First-principles data

At the DFT-PBE level, Al1 In1 N2 [P4/mmm, no. 123] shows a hole effective mass (harmonic mean over directions) of 0.429 m₀. According to GFN1-xTB (tight binding), beta-Si3N4 [P63/m] has a hole effective mass (harmonic mean over directions) of 1.674 m₀. According to DFT (LDA), Cd3 Ga2 O8 Sn1 [Cm, no. 8] (+2.4% biaxial strain in (001), no Poisson relaxation) (remark: doubtful) has a hole effective mass (harmonic mean over directions) of 1.558 m₀. According to DFT-PBE, alpha-B [R-3m] (+2.4% shear strain between [1-100] and [0001]) has a hole effective mass (harmonic mean over directions) of 0.282 m₀. When unstrained B (β-rhombohedral, R-3m) is measured, the hole mass is 1.8 m_e. At the DFT-PBE level, Cd3 Cu2 P10 [R3m, no. 160] (+1% uniaxial deformation along [1-100]) (remark: doubtful) shows a hole effective mass (harmonic mean over directions) of 0.465 m₀. At the DFT (LDA) level, Ge1 O4 Si1 [C2, no. 5] (-0.5% uniaxial deformation along [001]) (remark: doubtful) shows a hole effective mass (harmonic mean over directions) of 4.391 m₀. At the DFT-PBE level, Al1 Li1 O2 [P4_12_12, no. 92] (+0.5% biaxial strain parallel to (001)) shows a hole effective mass (harmonic mean over directions) of 2.507 m₀. According to PBE+D3, Bi2O2BrI [P4mm] (remark: doubtful) has a hole effective mass (harmonic mean over directions) of 0.700 m₀. At the DFT-PBE level, Al2 La1 Lu1 O6 [I-42m, no. 121] (+2% biaxial strain parallel to (001)) (remark: doubtful) shows a hole effective mass (harmonic mean over directions) of 1.334 m₀. According to PBE+D3, K4I3Cl [Pm-3m] has a hole effective mass (harmonic mean over directions) of 1.169 m₀. According to DFT-PBEsol, Hf1 O4 Zr1 [Pmmn, no. 59] (-1% biaxial strain parallel to (001)) (remark: doubtful) has a hole effective mass (harmonic mean over directions) of 1.189 m₀. At the DFT-PBE level, KLaTi2O6 [Amm2] (remark: doubtful) shows a hole effective mass (harmonic mean over directions) of 1.293 m₀. At the LDA (VWN) level, anatase-type SnO2 shows a hole effective mass (harmonic mean over directions) of 3.468 m₀. At the DFT-PBE level, MnO2 [P42nm] (at 4 GPa) shows a hole effective mass (harmonic mean over directions) of 2.058 m₀ and a largest local spin magnetic moment μ_spin of 2.190 Bohr magnetons. As measured, MnO2 (rutile, P42/mnm) at ambient pressure has an ordered moment of 2.34 μB (for Mn, neutron scattering). According to PBE+U, O9 Pb2 Sn1 Ti3 [P-3m1, no. 164] has a hole effective mass (harmonic mean over directions) of 0.435 m₀. At the DFT-PBEsol level, Al1 Ga1 P2 [R3m, no. 160] (keeping the GaAlAs2 lattice) shows a hole effective mass (harmonic mean over directions) of 0.207 m₀, a polycrystalline shear modulus in the Voigt-Reuss-Hill approximation of 44.57 GPa, a VRH Young's modulus of 102.8 GPa, an elastic tensor component C11 of 114.1 GPa and an elastic tensor component C12 of 19.94 GPa. At the r2SCAN+D3(BJ) level, Bi1 K1 O6 Ti2 [C2/m, no. 12] shows a hole effective mass (harmonic mean over directions) of 0.681 m₀. According to DFT-PBEsol, a freestanding sheet of F1 H6 P1 Si1 (remark: doubtful) has a hole effective mass (harmonic mean over directions) of 4.866 m₀. At the mBJ level, Ge1 Hf1 O8 Si2 [P-1, no. 2] shows a hole effective mass (harmonic mean over directions) of 1.843 m₀. According to DFT (LDA), Cd1 Ga1 In1 O4 [Imma, no. 74] (remark: doubtful) has a hole effective mass (harmonic mean over directions) of 1.631 m₀. According to PBE+D3, Al1 La1 O3 [Imma, no. 74] (under 8 GPa pressure) (remark: doubtful) has a hole effective mass (harmonic mean over directions) of 1.589 m₀. According to DFT-PBE, Ga1 N4 Sc3 [R-3m, no. 166] has a hole effective mass (harmonic mean over directions) of 0.682 m₀, a polycrystalline shear modulus in the Voigt-Reuss-Hill approximation of 113.5 GPa, a VRH Young's modulus of 286.2 GPa, an elastic tensor component C11 of 395.1 GPa and an elastic tensor component C12 of 119.6 GPa. According to DFT-r2SCAN, In1 N4 Sc3 [C2/m, no. 12] (+2.25% biaxial strain in (001), no Poisson relaxation) has a hole effective mass (harmonic mean over directions) of 0.582 m₀. According to DFT-PBE, O4 Sb1 Sc1 [Cmmm, no. 65] (under +5.4% shear between [001] and [010]) (remark: doubtful: the differences between the cells may be largely numerical noise or rounding) has a hole effective mass (harmonic mean over directions) of 1.742 m₀. At the optB88-vdW level, baddeleyite TiO2 (remark: doubtful) shows a hole effective mass (harmonic mean over directions) of 2.930 m₀. Measurements on TiO2 (anatase, I41/amd) find a hole mass of 0.8 m_e (298 K). According to DFT-PBE, a freestanding sheet of Ge1 S8 Sn3 (ε_xx = +3%, other strain components zero, x ∥ shortest lattice vector) (remark: doubtful) has a hole effective mass (harmonic mean over directions) of 0.846 m₀. According to r2SCAN+D3(BJ), Ge3 N8 Si1 Zn4 [P1, no. 1] (-2.4% uniaxial deformation along [010]) has a hole effective mass (harmonic mean over directions) of 1.306 m₀, a strain energy per atom of 4.081 meV per atom and a longitudinal stress in uniaxial tension (+) or compression (−) of -4.659 GPa. According to DFT-PBEsol, BaSrHf2O6 [Pmm2] (+1% biaxial strain in the (100) plane) (remark: doubtful) has a hole effective mass (harmonic mean over directions) of 1.179 m₀. According to DFT (LDA), Mo1 S2 Se2 W1 [P-6m2, no. 187] (+0.75% uniaxial deformation along [1-100]) has a hole effective mass (harmonic mean over directions) of 0.692 m₀. At the DFT-PBEsol level, O8 Si3 Sn1 [C2, no. 5] (uniaxial [010] strain of +3%, laterally clamped) (remark: doubtful) shows a hole effective mass (harmonic mean over directions) of 4.913 m₀. According to PBE+D3(BJ), demicheleite-(Br) (BiSBr) (+1% biaxial strain parallel to (010)) has a hole effective mass (harmonic mean over directions) of 0.966 m₀. According to DFT-PBE, MgCaO2 [R-3m] (-2% biaxial strain in the (11-20) plane) has a hole effective mass (harmonic mean over directions) of 0.905 m₀, a strain energy per atom of 8.059 meV per atom and a mean in-plane stress σ_∥ (positive = tensile) of -5.638 GPa.